When unstrained AgC2N3 (Pnma) is measured, the volume is 14.53 Å³/atom (diffraction). When trigonal AgC2N3 (space group P3121) (+1% uniaxial strain along [1-100]) is calculated with GGA-PBEsol (remark: doubtful: two programs disagree under PBEsol), the atomic volume is 15 Å3/atom.

We ran SevenNet-0 (machine-learned potential) on W3Al4 (space group I4/mmm) (on the lattice of W3Si4) and found that its frequency of the lowest Γ-point optical mode (negative values denote imaginary frequencies) is 57.12 cm^-1.

When Ag2AsNbO6 (space group P-1) is calculated with TASK, the hole effective mass (harmonic mean over directions) is 3.101 m₀.

When NbTa2 (space group I4/mmm) is calculated with r2SCAN meta-GGA (remark: without LO-TO splitting), the highest optical phonon frequency at Γ is 181 cm^-1.

Experiment gives AgC2Rb (P4/mmm) a highest zone-centre phonon of 1961 cm⁻¹ (powder, Raman). We ran GGA-PBEsol on AgC2Rb (space group P4/mmm) (remark: without LO-TO splitting) and found that its highest optical phonon frequency at Γ is 1992 cm^-1.

We ran r2SCAN meta-GGA on Al3AsP2 (space group P-4m2) (under 4 GPa) and found that its theoretical direct band gap is 1.676 eV.

We ran GGA-PBEsol on GeHfN4Sn2 (space group Cm) (+3% axial strain along [010] at fixed cross-section) and found that its static k value is 22.

When AgLuSe3Sr (space group Cmcm) is calculated with DFT-LDA, the atomic volume is 23 Å3/atom.